- orthorhombic Bi6Cu3S10I (Pnma, orthorhombic): DFT-r2SCAN E_f -0.4 eV/atom
- ZnTe: vdW-DF3-opt2 E_f -0.4 eV/atom [experiment: formation enthalpy -119 kJ/mol (at 298 K)]
- tetragonal Na3MoO4Cl (P4/nmm, tetragonal): HSE06+D3 E_f -2.1 eV/atom
- CsCl-type CsBr (Pm-3m): r2SCAN+D3 E_f -2.1 eV/atom [experiment: formation enthalpy -405.8 kJ/mol, or -2.103 eV/atom (298 K)]
- tetragonal PdSe (P42/mbc, tetragonal): RPBE E_f -0.3 eV/atom
- cubic LuN (Fm-3m, cubic): DFT-PBE E_f -1.8 eV/atom [experiment: formation enthalpy -72.2 kcal/mol, or -1.57 eV/atom (NaCl type)]
- Heusler Co2MnSi: r2SCAN0 E_f -0.3 eV/atom [experiment: formation enthalpy -169 kJ/mol (at 298 K, by direct synthesis calorimetry)]
- tetragonal CuFeS2 (I-42d, tetragonal): r2SCANh E_f -0.6 eV/atom [experiment: formation enthalpy -190.4 kJ/mol (tetragonal, 298 K)]
- hexagonal Cs3As (P63cm, hexagonal): r2SCAN+D4 E_f -0.4 eV/atom
- tetragonal RbH2PO4 (I-42d, tetragonal): r2SCAN0 E_f -2.0 eV/atom [experiment: formation enthalpy -1569.7 kJ/mol (298 K)]
- cubic Ru2TiGe (Fm-3m, cubic): SCAN E_f -0.9 eV/atom
- C40 TaSi2 (P6422, hexagonal): DFT-PBE E_f -0.5 eV/atom [experiment: formation enthalpy -119.3 kJ/mol (298 K)]